DFT results

At the r2SCAN level, BaSi₆ON₈ (#44) shows a net magnetic moment μ of 0.0 μ_B/atom.

At the r2SCAN+rVV10 level, Ca₂La₁₂PtTe₁₃ (#148) shows a ρ of 6.43 g cm⁻³, a decomposition energy ΔE_d (compound minus competing phases) of 7 meV per atom, an E_coh of 5.16 eV atom⁻¹ and a Fermi-level density of states of 0.56 per eV per atom.

According to r2SCAN+rVV10, KBa₂PCl₂ (#186) has a net magnetic moment μ of 0.0 μ_B/atom.

At the r2SCAN level, LaCuOI2 (P21/m) shows a volume of 28 A^3/atom.

In experiments on NdTaO4 (C2/c), the volume is 13.12 Å³/atom (diffraction). According to r2SCAN, at 300 K with vibrations, NdTaO4 (I222) has a r2SCAN volume at room temperature including vibrational effects of 14.39 A^3/atom.

According to r2SCAN, RbHf2N3 (I4/mmm) has a ρ of 8.60 g cm⁻³ and an E_coh of 6.18 eV atom⁻¹.

At the r2SCAN+rVV10 level, BiSnI₅ (#12) shows a net magnetic moment μ of 0.0 μ_B/atom.

At the r2SCAN+rVV10 level, Rb2CrSe3 (C2/m) shows a largest local moment of 1.86 Bohr magnetons, a μ_0M of 0.00 T and an energetic preference for ferromagnetism over the lowest-lying alternative ordering of -9 meV per magnetic atom.

At the r2SCAN level, Mg2V4B9 (Cmcm) shows a modulus of rigidity (G) of 203 GPa and a tensile modulus of 471 GPa.

According to r2SCAN with independent particles and HSEsol's gap, at long wavelengths, AgAl₂₃Sn₁₂Te₁₂ (#1) (gap: own, wavelength: 1550, thickness: 500) has a long-wavelength refractive index (IPA) of 3.46 and a long-wavelength birefringence in the independent-particle approximation of 0.155.

At the r2SCAN level, a (023)-oriented surface of Ta₃AlN (#63) shows an electron work function of 4.1 eV.

According to r2SCAN, a (10-13)-oriented surface of BaPtSb (#194) has a surface energy of 0.7 J/m².

At the HSE06+D3 level, ScAlTe₃ (#36) shows a formation energy per atom of -1.0 eV atom⁻¹.

At the r2SCAN level, ordered ZnIn₂Se₃.₇₅S₀.₂₅ (#160) shows a bulk modulus B of 65 GPa.

According to HSE06, as a correction to r2SCAN+rVV10, a (100)-oriented surface of CaHg₂Cd₂O₄(OH)Cl (#12) has a HSE06 depth of the valence band maximum below the vacuum level of 7.44 eV and an electron affinity χ of the lowest-energy surface calculated with HSE06 of 4.18 eV.

According to r2SCAN, Zr₃TiO (#221) has a formation energy per atom of -1.2 eV atom⁻¹.